Calculated properties

orthorhombic perovskite SrZrO3 (#62), substitutional indium impurity at the zirconium site, 1 in 8 | optB88-vdW | cell spin magnetic moment 0.962 μ_B | maximum local spin moment 0.092 μ_B
orthorhombic inverse perovskite Sr3SiO, (100) slab, 10.6 Å film | r²SCAN | calculated band gap 0.29 eV; vs observed: Sr3SiO (Pnma): optical gap 0.84 eV (from a Tauc plot for a direct gap, at room temperature, by diffuse reflectance, on a pressed powder)
ScRhPtIn (#119), (100) slab, 6.4 Å film | HSE12s | DOS near EF (about ±0.2 eV) 0.402 states/eV per atom
FePt3Ga (#15), (010) slab, 21.7 Å film | HSEsol | DOS near EF (about ±0.2 eV) 0.344 states/eV per atom | spin polarization near the Fermi level -20.07 % | maximum local spin moment 3.674 μ_B
Mg2CdZn3O6 (#6) | r²SCAN | lattice parameter along the a axis 4.592 angstrom | unit cell dimension b 3.275 angstrom | c-axis lattice parameter 9.927 angstrom
LaNiCuSi2, (100)-oriented film, about 8 Å thick (on the ordered crystal's own axes), with Au for the outermost Cu | GGA-PBEsol | DOS near EF (about ±0.2 eV) 0.625 states/eV per atom
Hf2TaAg (#40) | PET-OMAD-S (machine-learned potential) | formation energy 0.13 eV atom⁻¹
MgCd3S3Se (#8), (010) slab, 6.2 Å film | HSE | CBM depth below vacuum 3.56 eV